At the TM level, ordered Ni2Sn0.5Si0.5O4 [F-43m, no. 216] shows a net spin moment of 0.57 μB per atom. According to LDA, CoCu2Ru2 [Immm, no. 71] (on the lattice of Ru2Rh2Co) has a net spin moment of 0.22 μB per atom. At the PBEsol+SOC level, KSmSe2 [R-3m] (at 1 GPa) shows a net spin moment of 1.24 μB per atom. At the GGA-PBEsol level, AlNi2Pd [P4/mmm, no. 123] (-1.5% uniaxial strain along [001]) shows a net spin moment of 0.16 μB per atom. According to r²SCAN, full-Heusler Co2FeGe (+1.6% uniaxial strain along [111]) has a net spin moment of 1.50 μB per atom. Measurements on unstrained Co2FeGe (Fm-3m) find a saturation moment per atom of 1.498 μB (polycrystal, saturation magnetization). At the optB86b-vdW level, FeCuSb [P4/nmm, no. 129] shows a net spin moment of 0.77 μB per atom. As measured, it has a saturation moment per atom of 0.5667 μB (polycrystal, 2 K, SQUID magnetometry). According to HSE06, manganese hexafluorozirconate [R-3, no. 148] (on the lattice of MnVF6) has a net spin moment of 0.62 μB per atom. According to HSE03, Au3Cr [Pm-3m, no. 221] (remark: not the ground state) has a net spin moment of 0.00 μB per atom. At the AM05 level, ZnCuTi [P4mm, no. 99] (on the lattice of TiRhZn) shows a net spin moment of 0.10 μB per atom. At the N12 level, iron orthotantalate [F222, no. 22] shows a net spin moment of 0.00 μB per atom. According to GGA-PBEsol, RuLaBa2O6 [R-3, no. 148] (remark: not the ground state) has a net spin moment of 0.30 μB per atom. At the LDA level, MoCrSi4C6 [P3m1, no. 156] shows a net spin moment of 0.15 μB per atom. At the GGA-PBEsol level, VZrAs2 [P63mc, no. 186] (on the lattice of ZrTiAs2) shows a net spin moment of 0.28 μB per atom. According to HSE06, Ga2MnTi [P4/mmm, no. 123] has a net spin moment of 0.94 μB per atom. According to r²SCAN, LuCoC [P42/mmc] has a net spin moment of 0.37 μB per atom. At the HISS level, Mn4Fe [I4/m, no. 87] (at 4 GPa) shows a net spin moment of 0.00 μB per atom. At the r²SCAN level, Pt2MnMg [Pmmm, no. 47] (+2.25% uniaxial strain along [110]) shows a net spin moment of 0.00 μB per atom. According to WC, full-Heusler GaCo2Hf has a net spin moment of 0.25 μB per atom. As measured, it has a saturation moment per atom of 0.15 μB. At the GGA-PBEsol level, LaEr2Al [P4/mmm] shows a net spin moment of 1.25 μB per atom. At the r²SCAN+rVV10 level, MnAu4 [I4/m] shows a net spin moment of 0.87 μB per atom. Experiment gives it a saturation moment per atom of 0.82 μB (tetragonal Ni4Mo-type, 4 K, SQUID magnetometry). At the HSEsol level, Au2V [Cmcm, no. 63] shows a net spin moment of 0.00 μB per atom. At the r²SCAN level, Ni7Ge [Fm-3m, no. 225] (+3.6% biaxial strain in the (001) plane) shows a net spin moment of 0.47 μB per atom. At the GGA-PBEsol level, Pt7Ni [Fm-3m] (+2% biaxial strain in the (001) plane, other dimensions held) (remark: doubtful) shows a net spin moment of 0.25 μB per atom. According to HISS, MoCs2Cl5 [P4/mmm, no. 123] (remark: not the ground state) has a net spin moment of 0.38 μB per atom. According to r²SCAN, TiCrSi3C5 [P3m1, no. 156] (+1% biaxial strain in the (0001) plane) has a net spin moment of 0.20 μB per atom. At the HSE06 level, PtCoSi [F-43m, no. 216] (on the lattice of IrPtSi) shows a net spin moment of 0.00 μB per atom. According to r²SCAN+rVV10, ZnCo4Nb3 [R-3m, no. 166] has a net spin moment of 0.63 μB per atom. According to HISS, TiGa3InSb5 [R3m, no. 160] (on the lattice of InGa3AlSb5) has a net spin moment of 0.10 μB per atom. According to rMS-RPBEl, ZnFe2MnN [P4/mmm, no. 123] (+1% biaxial strain in the (110) plane) has a net spin moment of 1.57 μB per atom. At the r²SCAN+rVV10 level, Mn3Nb2Ti [P4/mmm, no. 123] (+1% uniaxial strain along [100]) shows a net spin moment of 0.09 μB per atom. At the BEEF-vdW level, ReLi2Br4Cl2 [P-1, no. 2] (remark: not the ground state) shows a net spin moment of 0.33 μB per atom. At the r²SCAN level, Ni2Co2Cu [C2/m, no. 12] shows a net spin moment of 0.98 μB per atom.